Computed values

compound, space group, case, theory, remark, result, measured
CoSO4 (cobalt(II) sulfate), "Pnma, orthorhombic", -, DFT-r2SCAN, not the ground state, lattice parameter along the a axis 8.604 angstrom; lattice parameter b 6.673 angstrom; unit cell dimension c 4.742 angstrom, "a = 8.624, b = 6.715, c = 4.744 Å (diffraction, on the paper's own axes)"
Zr3Pd4P4, "Immm, orthorhombic", "sulfur atom occupying a phosphorus lattice site (8-fold site), 1 out of 12", DFT-r2SCAN, -, lattice parameter along the a axis 3.634 angstrom; lattice parameter b 7.497 angstrom; unit cell dimension c 12.96 angstrom; mean dopant–neighbour distance over the 2 closest atoms 2.422 angstrom; change in cell volume per atom 0.282 %, -
Sr2Zn2As3, "C2/m, monoclinic", -, DFT-r2SCAN, -, lattice parameter along the a axis 16.28 angstrom; lattice parameter b 4.283 angstrom; unit cell dimension c 11.96 angstrom, "a = 16.212, b = 4.275, c = 11.955 Å (on the paper's own axes)"
Pt2Ge, "P31m, trigonal", "niobium atom occupying a platinum lattice site (11-fold site), 1 out of 18", DFT-PBEsol, -, lattice parameter along the a axis 6.649 angstrom; unit cell dimension c 3.652 angstrom; mean dopant–neighbour distance over the 11 closest atoms 2.921 angstrom; change in cell volume per atom 1.146 %, -
HfPt2Ni, "P4/mmm, tetragonal", "iron atom occupying a hafnium lattice site, 1 out of 8", DFT-r2SCAN, -, lattice parameter along the a axis 3.923 angstrom; unit cell dimension c 3.857 angstrom; mean dopant–neighbour distance over the 12 closest atoms 2.727 angstrom; change in cell volume per atom -1.240 %, -
ordered MoSSe0.5Te0.5, "P-6m2, hexagonal", "bromine atom occupying a selenium lattice site, 1 out of 6", r2SCAN+D3(BJ), -, lattice parameter along the a axis 3.290 angstrom; unit cell dimension c 25.98 angstrom; mean dopant–neighbour distance over the 3 closest atoms 2.630 angstrom; change in cell volume per atom 0.231 %, -
CoNiCu3, -, "(11-20) film, about 7 Å thick", DFT-PBEsol, -, lattice parameter along the a axis 4.288 angstrom; lattice parameter b 10.37 angstrom; mean nearest-neighbor separation 2.387 angstrom; thickness between the outermost atoms 6.158 angstrom, -
scheelite-type lutetium orthovanadate, -, "germanium atom occupying a vanadium lattice site, 1 out of 4", DFT-r2SCAN, -, lattice parameter along the a axis 4.974 angstrom; unit cell dimension c 10.97 angstrom; mean dopant–neighbour distance over the 4 closest atoms 1.768 angstrom; change in cell volume per atom 0.009 %, -